Computed values

Pd3Au (space group I4/mmm) by r2SCAN meta-GGA => volume 15.5 Å³ per atom
PtRuMoNb (space group Ama2) by HSEsol+SOC => volume 15.0 Å³ per atom
ordered Hg0.5Zn0.5Se0.5Te0.5 (space group P3m1) by PET-OMat-S (machine-learned potential) => volume 30.1 Å³ per atom
VCu2TeS3 (space group Cm), -0.75% biaxial strain in the (001) plane by r2SCAN+D3(BJ) => volume 21.6 Å³ per atom
Pt2RhSc (space group P4/mmm) by r2SCAN meta-GGA => volume 15.4 Å³ per atom
InAl2P3 (space group P3m1) by r2SCAN+D3(BJ) => volume 21.8 Å³ per atom
HgAg2GeTe4 (space group I-4), -0.75% biaxial strain in the (001) plane by DFT-LDA => volume 30.3 Å³ per atom
BaAg2SiSe4 (space group I-42m) by MS-B86bl => volume 26.9 Å³ per atom
Ga2B2P3Sb (space group R3m) by DFT (PBEsol) => volume 17.3 Å³ per atom
BiGaK2O4 (space group P2/m) by r2SCAN+rVV10 => volume 14.6 Å³ per atom
NaCs2AsBr2Cl4 (space group I4/mmm) by r2SCAN-L => volume 30.4 Å³ per atom
Rh4TiMg3 (space group R-3m) by rMS-RPBEl => volume 14.8 Å³ per atom
ordered InP0.2As0.8 (space group R3m) by DFT (PBEsol) => volume 27.6 Å³ per atom
Co4PtSc (space group F-43m) by SevenNet-l3i5 (machine-learned potential) => volume 13.3 Å³ per atom
L12 Rh3V by DFT (PBEsol) => volume 13.2 Å³ per atom; vs lab value: volume = 13.55 Å³/atom (diffraction)
ZnNbHf2 (space group P4/mmm) by rSCAN => volume 18.8 Å³ per atom
ZrGe5N8 (space group R-3m) by r2SCAN meta-GGA => volume 10.6 Å³ per atom
Li3SbSe2Te2 (space group Cmm2) by MACE-MPA-0 (machine-learned potential) => volume 36.2 Å³ per atom
GaZrSe (space group P4/nmm) by DFT (PBEsol) => volume 18.7 Å³ per atom
InCa3O (space group Pm-3m) by DFT (PBEsol) => volume 22.4 Å³ per atom
Al3BP3As (space group Pmm2), -1.5% biaxial strain in the (001) plane by optB86b-vdW => volume 18.4 Å³ per atom
MoSnSSe3 (space group P3m1), at 1.5 GPa by rVV10 => volume 22.6 Å³ per atom
AuAg3Se2 (space group R32) by DFT (PBEsol) => volume 21.3 Å³ per atom; vs lab value: AuAg3Se2 (I4132): volume = 20.52 Å³/atom (diffraction)
GaTi3N4 (space group Pm-3m) by PET-OMAD-S (machine-learned potential) => volume 9.4 Å³ per atom